Computed values

Formula	Symmetry	Method	Calculated bandgap energy [eV]	lab value
monoclinic CaBi4O9	P2/c	DFT-r2SCAN	1.4	-
monoclinic Mg2CdSe3	Cc	DFT-HSE06	2.9	-
monoclinic ZnSiAsP	Cc	DD-RSH-CAM with spin-orbit coupling	1.8	-
orthorhombic MoTcB	Cmcm	DFT-r2SCAN	0.0	-
tetragonal LiCuIn2Se4	I-4	r²SCAN+rVV10	0.8	LiCuIn2Se4 (alloy, I-42d): band gap 1.5 eV
rhombohedral LaCu3S3	R-3	DFT-HSE06	2.0	-
monoclinic Cd2Ge2AsP3	C2	r²SCAN+rVV10	1.0	-
Au2Cd3In	P3m1	DFT-r2SCAN	0.0	-
Cu2ZnSiTeSe3	Cm	DD-RSH-CAM with spin-orbit coupling	1.6	-
ZrPtSn	F-43m	DFT-HSE06	1.3	-
KAg2AsO4	I-42m	DFT-HSE06	1.7	-
triclinic Hf3SnO8	P1	PBE0	6.2	-
triclinic K5Li3Ti8O8(AsO4)8	P1	r²SCANh	4.6	-
cubic copper(I) oxide	Pn-3m	an optimally tuned hybrid with spin-orbit coupling	2.1	band gap 2.1 eV (298 K)
monoclinic In2F3	C2/m	DFT-HSE06	1.6	-
calcite calcium carbonate	-	DFT-r2SCAN	5.8	-